Computed values

At the PET-OMat-S (machine-learned potential) level, Mn2SnSe4 [I-42m] (remark: doubtful: it relaxed to a cell whose proportions differ from the given one's by over 8%) shows a softest optical mode frequency at q = 0 (negative if unstable) of 62.82 cm-1.
At the r²SCAN level, Ta2Co3Cu [R-3m] shows a bulk modulus B of 254 GPa.
At the GGA-PBEsol level, CsNa2P [Fm-3m] shows a softest optical mode frequency at q = 0 (negative if unstable) of 81.85 cm-1.
At the OFR2 level, BaVNiP2 [I-4m2] (+1% biaxial strain parallel to (001)) shows a calculated band gap of 0.0 eV.
At the HSE level, TiPdNi2Ge2 [P4mm] shows a calculated band gap of 0.0 eV.
At the PET-OMat-S+D3(BJ) (machine-learned potential) level, C50H60N4S2 [P-1] (at 2 GPa) (remark: without LO-TO splitting) shows a maximum zone-center phonon frequency (no LO-TO splitting) of 3163 cm-1.
According to GGA-PBEsol, tantala (Ta2O5) [C2/m] has a threshold energy for strong absorption (10 per micrometer) of 3.754 eV, a reflectance R at λ = 589 nm of 12.97 %, a refractive index at 589 nm of 2.126, an optical constant k at λ = 589 nm of 0.000 and a refractive index at 193 nm of 1.924. In the lab, Ta2O5 (phase not stated) shows a refractive index of 2.27 (at 488 nm).
At the GGA-PBEsol level, LiTiIrSi [F-43m] shows a calculated band gap of 0.9 eV.
At the rVV10 level, Fe3SnTe2 [P6_3/mmc] shows a DOS within ~0.4 eV of E_F of 0.779 states/eV per atom, a DOS spin polarization near E_F of -20.61 %, a maximum site-projected spin moment of 2.561 Bohr magnetons, a magnetocrystalline anisotropy energy density (positive for an easy axis) of 2.754 MJ/m³ and an orbital magnetic moment μ_L of the most magnetic species of 0.078 Bohr magnetons.
At the HSE level, B2 lead(II) sulfide (P = 3 GPa) shows a calculated band gap of 0.0 eV. Experiment gives PbS (Fm-3m) at ambient pressure a band gap of 0.41 eV (powder, diffuse reflectance).
According to r2SCAN+D3(BJ), hafnium triselenide (HfSe3) [P2_1/m] (-2% biaxial strain parallel to (001)) has a threshold energy for strong absorption (10 per micrometer) of 1.593 eV, a reflectance R at λ = 589 nm of 34.17 %, a refractive index at 589 nm of 3.470, an optical constant k at λ = 589 nm of 1.051, a refractive index at 193 nm of 1.952 and an optical constant k at λ = 193 nm of 2.251.
At the PET-OMat-S (machine-learned potential) level, Ru5CoNi2 [I4/mmm] shows a second-order elastic constant C44 of 171.4 GPa, a VRH Poisson's ratio of 0.280, a longitudinal acoustic velocity (polycrystalline average) of 6.179 km s⁻¹, a v_t (polycrystal) of 3.414 km s⁻¹ and a θ_D^el of 484.6 K.
According to LDA, Ca2Zn5Al2 [P4/mmm] (in the Ca2Ag5Al2 lattice) (remark: doubtful) has a DOS within ~0.2 eV of E_F of 0.391 states/eV per atom.
At the rVV10 level, C6H6Ga2F2O4 [P-1] (remark: without LO-TO splitting) shows a maximum zone-center phonon frequency (no LO-TO splitting) of 3334 cm-1.
At the HSE level, Ni4InSn2Sb [I4/mmm] shows an average volume per atom of 18 Å^3/atom.
At the r²SCAN level, Ni3AlSi2 [P4/mmm] (at 2.5 GPa) shows a unit cell dimension a of 2.803 Å, a cell parameter along the c axis of 8.397 Å, a D_calc of 6.525 g cm⁻³ and a mean nearest-neighbour distance of 2.391 Å.